Q: What does PET-OMat-S (machine-learned potential) give for orthorhombic YCoAlGa (Cmc21, No. 36) (remark: without LO-TO splitting)?
A: The highest-frequency Γ mode without LO–TO splitting is 302 cm⁻¹.

Q: What does vdW-DF3-opt1 give for cubic ScPtCuTl (F-43m, No. 216)?
A: The electronic DOS in a window of about ±0.2 eV centered on the Fermi energy is 0.519 states/eV per atom and the average band velocity magnitude at E_F is 5.800 10⁵ m/s.

Task: estimate the r2SCAN meta-GGA result for NbMoNi3Al3 (Pmm2).
Answer: electronic DOS in a window of about ±0.2 eV centered on the Fermi energy 0.778 states/eV per atom

Task: estimate the DFT (PBEsol) result for monoclinic InAlAsSb (P21/m, No. 11).
Answer: mass density 5.987 g/cm^3, average nearest-neighbour interatomic distance 2.664 Å, lattice constant a 3.756 Å, cell length b 4.969 Å, lattice constant c 10.10 Å and ∠(a, c) of the conventional cell 94.96 deg

Q: What does DFT (PBEsol) give for tetragonal TiNiZn4Cd2 (P4/mmm, No. 123) (at the lattice parameters of MnNiZn4Cd2)?
A: The electronic DOS in a window of about ±0.2 eV centered on the Fermi energy is 0.380 states/eV per atom.

Task: estimate the DFT (PBEsol) result for tetragonal Li2CaGeSe4 (I-42m, No. 121).
Answer: bulk modulus K 37 GPa

Task: estimate the PET-OMat-S (machine-learned potential) result for tetragonal Fe7Pt2Ni5 (P4/mmm, No. 123).
Answer: heat of formation -0.08 eV/atom

Task: estimate the HSE06 hybrid DFT result for tetragonal MgNi4Zn3 (P4/mmm, No. 123) (remark: without LO-TO splitting).
Answer: highest-frequency Γ mode without LO–TO splitting 325 cm⁻¹

Q: What does PET-MAD-S 1.6 (machine-learned potential) give for monoclinic Au8Ba2Bi3Sb (Pm, No. 6) (remark: doubtful: it relaxed to a cell whose proportions differ from the given one's by over 8%)?
A: The bulk modulus K is 50 GPa.

Q: What does EAM (force field) give for tetragonal WPd2Pt (I4/mmm, No. 139)?
A: The Voigt–Reuss–Hill shear modulus is 29.30 GPa, the E_Hill is 83.96 GPa, the C11 is 232.2 GPa, the C12 is 223.1 GPa, the C13 is 188.2 GPa and the C33 is 223.4 GPa.

Q: What does HSE06 hybrid DFT give for rhombohedral SrCoCuZn (R3m, No. 160)?
A: The electronic DOS in a window of about ±0.2 eV centered on the Fermi energy is 0.460 states/eV per atom, the spin polarization near the Fermi level is -20.92 % and the largest local magnetic moment (spin contribution) is 1.980 Bohr magnetons.

Task: estimate the r2SCAN meta-GGA result for hexagonal Ti3Cu4SiGe (P-6, No. 174).
Answer: electronic DOS in a window of about ±0.2 eV centered on the Fermi energy 0.444 states/eV per atom

Task: estimate the DFT (PBEsol) result for monoclinic Bi4Sb3Se (Pm, No. 6).
Answer: θ_D^el 135.2 K

Task: estimate the r2SCAN meta-GGA result for rhombohedral lutetium oxyfluoride (R-3m, No. 166).
Answer: C33 227.9 GPa, C44 91.32 GPa, ν_VRH 0.304, longitudinal sound velocity v_l (polycrystalline) 5.228 km/s, transverse sound velocity v_t of the polycrystalline aggregate 2.776 km/s and θ_D^el 399.2 K

Q: What does r2SCAN meta-GGA give for Y2Mn3CoSi4 (P-4m2)?
A: The net spin moment is 0.70 μB/atom.

Task: estimate the r2SCAN meta-GGA result for rhombohedral In2Ga3Al2P7 (R3m, No. 160) (-0.75% [1-100] uniaxial strain).
Answer: lattice constant c 67.99 Å, mass density 3.873 g/cm^3, average nearest-neighbour interatomic distance 2.381 Å, min. Ga–1NN distance 2.349 Å, maximum distance from Ga to its first-shell neighbors 2.400 Å and strain averaged over the two transverse directions 0.181 %

Q: What does DFT-LDA give for tetragonal AgSn2Sb (P4/mmm, No. 123)?
A: The heat of formation is 0.12 eV/atom.

Task: estimate the PBEsol+DMFT result for tetragonal Fe4PdMn4 (I4/mmm, No. 139).
Answer: long-time d-shell moment in the paramagnet (maximum over sites) 3.528 Bohr magnetons and largest unscreened (instantaneous) d-shell local moment 3.696 Bohr magnetons

Task: estimate the AK13 result for monoclinic PbSnMgTe3 (C2/c, No. 15) (C2 ordered phase, 71% dissimilar pairs) (remark: doubtful: a label or description may not fit the structure that was computed).
Answer: absorption edge at α = 10 μm⁻¹ 1.393 eV, optical reflectance for 589 nm light 52.09 %, n at 589 nm 4.756, optical constant k at λ = 589 nm 2.565, n at 193 nm 1.595 and optical constant k at λ = 193 nm 1.384

Task: estimate the r2SCAN meta-GGA result for monoclinic VPdAu6 (C2/m, No. 12).
Answer: atomic volume 17.0 Å^3/atom

Task: estimate the mBEEF result for hexagonal hafnium ditelluride (P63mc, No. 186) (biaxially strained by +0.8% in the (0001) plane).
Answer: electronic DOS in a window of about ±0.2 eV centered on the Fermi energy 0.181 states/eV per atom

Q: What does DFT (PBEsol) give for monoclinic Mg4ZnCdSe6 (C2, No. 5)?
A: The atomic volume is 20.3 Å^3/atom.

Q: What does rev-vdW-DF2 give for triclinic niobium pentaiodide (P-1, No. 2)?
A: The m_h* (harmonic average over directions) is 0.699 m_0.

Q: What does r2SCAN meta-GGA give for rhombohedral Hf2Zr2C3O (R-3m, No. 166) (at p = 5 GPa)?
A: The volume strain ε_V is -2.103 %.

Task: estimate the MACE-MPA-0 (machine-learned potential) result for Ti2Nb4Ni9 (P-1).
Answer: θ_D^el 372.4 K

Q: What does r2SCAN meta-GGA give for BaZn2Si2O7 (Cmcm) (+4.5% shear strain between [100] and [001])?
A: The absorption edge at α = 10 μm⁻¹ is 5.781 eV, the optical reflectance for 589 nm light is 6.951 %, the n at 589 nm is 1.716, the optical constant k at λ = 589 nm is 0.000, the n at 193 nm is 1.941 and the optical constant k at λ = 193 nm is 0.250.

Q: What does r2SCAN meta-GGA give for tetragonal Zr3Pd4As4 (I-42m, No. 121)?
A: The mass density is 7.427 g/cm^3, the average nearest-neighbour interatomic distance is 2.614 Å, the lattice constant a is 6.105 Å, the lattice constant c is 11.98 Å and the mean As-site bond distance (CN = 4) is 2.628 Å.

Q: What does HSE06 hybrid DFT give for pyrochlore gadolinium stannate?
A: The largest local magnetic moment (spin contribution) is 6.844 Bohr magnetons.
Measurements on it find an ordered moment of 6 μB (pyrochlore, for Gd, 0.1 K, powder neutron diffraction).

Q: What does SCAN give for Cs2PdHg2Cl8 (C2/m)?
A: The conduction-band effective mass is 2.34 m_0.

Q: What does rev-vdW-DF2 give for cyclohexasulfur (sulfur)?
A: The conduction-band effective mass is 0.80 m_0.

Q: What does HLE16 give for orthorhombic CCl2F3I (Cmce, No. 64) (-2.4% [001] uniaxial strain)?
A: The computed band gap is 2.36 eV.

Task: estimate the rev-vdW-DF2 result for monoclinic HfZrV2Se8 (P2/m, No. 10) (at p = 4 GPa).
Answer: atomic volume 20.5 Å^3/atom